Simulation summary

According to DFT-PBE, orthorhombic MoFe2B4 in #71 has a ΔEf of -0.41 eV atom⁻¹. According to r2SCAN+rVV10, tetragonal ZnSnBr4 in #114 has a ΔEf of -0.85 eV atom⁻¹. At the DFT-r2SCAN level, triclinic LiLaIrO5 in #2 shows a density of 7.48 g cm⁻³, an energy relative to the most stable decomposition products of 86 meV per atom and an E_coh per atom of 5.28 eV atom⁻¹. According to DFT-PBE, orthorhombic LaInO3 in #62 has a total magnetic moment per atom of 0.00 Bohr magnetons per atom. At the r2SCAN+rVV10 level, Ca3LaBi3 in R3c shows a total magnetic moment per atom of 0.00 Bohr magnetons per atom. According to DFT-HSE06, AgBi3S5 in C2/m has a calculated bandgap energy of 1.09 eV. As measured, it has a band gap of 0.6 eV (polycrystal, 295 K, diffuse reflectance absorption edge). According to a test of r2SCAN+U's magnetic order (no splitting calculated), tetragonal CrSnOsO6 in #102 has an average altermagnetic spin splitting (HSE06) of 0.000 eV. According to DFT-r2SCAN, orthorhombic Zn3FeSe3S in #25 has a largest atomic magnetic moment of 3.28 μ_B, a saturation magnetization of 0.00 T and a lowest energy among non-FM spin configurations, referenced to FM of -179 meV per magnetic atom. According to r2SCAN+U, tetragonal Ra11VO13 in #123 (remark: the magnetic order is undecided) has a largest atomic magnetic moment of 0.80 μ_B, a saturation magnetization of 0.02 T and an absolute DOS spin polarization at EF of 100 %. At the PBEsol against the same mixture level, HgHfO3 in R-3c (compare: mixture) shows a ΔE vs. competing-phase mixture (PBEsol) of 85 meV per atom. At the derived from a Pourbaix diagram (r2SCAN, with tabulated energies of ions and oxides) level, LuMn2O5(OH) in Cm (pH: 14) shows a max. ΔG_pbx per Mn atom (pH 14, 0.6 to 1.5 V) of 0.59 eV. At the DFT-r2SCAN level, rhombohedral Be3B2O6 in #146 shows a density of 3.08 g cm⁻³ and an E_coh per atom of 6.46 eV atom⁻¹. According to DFT-PBE, trigonal BaAlGeH in #156 has a V/N of 21.7 Å^3/atom. In experiments on it, the volume is 21.32 Å³/atom (300 K, diffraction). At the DFT-r2SCAN level, tetragonal Lu2Pt6B in #123 shows a density of 17.65 g cm⁻³, an energy relative to the most stable decomposition products of 60 meV per atom, an E_coh per atom of 6.44 eV atom⁻¹ and a D(EF) of 0.34 per eV per atom. According to r2SCAN+U, orthorhombic KMoF6 in #71 has a V/N of 23.2 Å^3/atom. At the DFT-r2SCAN level, GdScS3 in Pnma shows a density of 4.59 g cm⁻³, an energy relative to the most stable decomposition products of -9 meV per atom and an E_coh per atom of 5.67 eV atom⁻¹. At the DFT-r2SCAN level, hexagonal Rb2O2 in #171 shows a density of 2.90 g cm⁻³, an energy relative to the most stable decomposition products of 43 meV per atom and an E_coh per atom of 2.88 eV atom⁻¹. When Rb2O2 (Immm) is measured, the density is 3.8 g/cm³. At the DFT-r2SCAN level, orthorhombic CdTi2O5 in #63 shows a density of 4.81 g cm⁻³, an energy relative to the most stable decomposition products of 50 meV per atom and an E_coh per atom of 5.87 eV atom⁻¹. At the r2SCAN+U level, CsNiMnF6 in Imma shows a V/N of 15.4 Å^3/atom. At the r2SCAN+rVV10 level, NaH2SeI in Pmma shows a total magnetic moment per atom of 0.00 Bohr magnetons per atom. At the DFT-HSE06 level, monoclinic Hf3TeSe5 in #8 shows a calculated Eg (direct) of 1.75 eV. According to DFT-r2SCAN, LuMn2 in Cmcm has a largest atomic magnetic moment of 3.75 μ_B, a saturation magnetization of 0.00 T, an absolute DOS spin polarization at EF of 0.0 % and a lowest energy among non-FM spin configurations, referenced to FM of -255 meV per magnetic atom. At the DFT-r2SCAN level, LiLa2Ni2N3 in Immm shows a V/N of 16.6 Å^3/atom. At the r2SCAN+U level, trigonal KFeMo2O8 in #164 shows a density of 3.48 g cm⁻³ and an energy relative to the most stable decomposition products of -11 meV per atom. In experiments on KFeMo2O8 (P-3c1), the density is 3.48 g/cm³ (X-ray density). At the r2SCAN+rVV10 level, orthorhombic AcAsTe in #62 shows a V/N of 31.1 Å^3/atom. At the r2SCAN+rVV10 level, CsSrHgSb in F-43m shows a density of 6.14 g cm⁻³, an energy relative to the most stable decomposition products of 134 meV per atom and an E_coh per atom of 2.22 eV atom⁻¹. At the DFT-r2SCAN level, hexagonal Lu3AgAu2Al3 in #189 shows a total magnetic moment per atom of 0.00 Bohr magnetons per atom. According to r2SCAN+rVV10, trigonal PbCdSe2 in #156 has a density of 6.79 g cm⁻³, an energy relative to the most stable decomposition products of 30 meV per atom and an E_coh per atom of 3.13 eV atom⁻¹. At the DFT-r2SCAN level, tetragonal MgHfPt2Bi2 in #122 shows a ΔEf of -0.72 eV atom⁻¹. According to r2SCAN+rVV10, hexagonal MnTa3S6 in #182 has a calculated bandgap energy of 0.00 eV. In the lab, it shows a band gap of 0 eV (metallic, no gap). According to DFT-r2SCAN, NaAlSi2O6 jadeite has a G of 88.4 GPa and a Young's modulus of 219 GPa. In experiments on it, the shear modulus is 84 GPa (clinopyroxene). According to DFT-HSE06, tetragonal Bi3O3SF in #129 has a calculated bandgap energy of 1.92 eV.